{"formula": "Al₄NiZn₃ intermetallic", "sg": "#123", "xc": "r²SCAN+rVV10", "N(E) within ~0.2 eV of EF [states/eV per atom]": 0.358}
{"formula": "AuInTe₄ (gold indium telluride)", "sg": "#12", "xc": "v2-sregTM", "N(E) within ~0.2 eV of EF [states/eV per atom]": 0.503}
{"formula": "1T-palladium diselenide", "sg": "#164", "xc": "HSE06", "N(E) within ~0.4 eV of EF [states/eV per atom]": 0.276, "ω_max(Γ) of the simulation cell [1/cm]": 246.7}
{"formula": "RhF₃ (rhodium trifluoride)", "sg": "#167", "xc": "r²SCAN", "E_form [eV atom⁻¹]": -1.81, "measured": "formation enthalpy -143.6 kcal/mol (298 K)"}
{"formula": "Al₇AsSb₆", "sg": "#160", "xc": "r²SCAN", "ρ [g/cc]": 4.138, "mean nearest-neighbour (NN) spacing [Å]": 2.625, "a [Å]": 4.319, "unit cell dimension c [Å]": 74.09, "average distance from the Al site to its 4 nearest neighbors [Å]": 2.646}
{"formula": "ordered Mg₀.₅Hg₀.₅O", "sg": "#166", "case": "uniaxial [11̄00] strain of -1%", "xc": "r²SCAN", "lowest optical-branch frequency at the BZ center (negative for an imaginary mode) [1/cm]": 129.2}
{"formula": "YIr intermetallic", "sg": "#194", "xc": "HSE06", "remark": "doubtful: it relaxed to a cell whose proportions differ from the given one's by over 8%", "atomic volume [A^3/atom]": 22.4, "measured": "YIr (Pm-3m): volume 19.65 Å³/atom (diffraction)"}
{"formula": "Zr₂Ir₃Cd₂ intermetallic", "sg": "#166", "xc": "HSEsol", "calculated band gap [eV]": 0.00}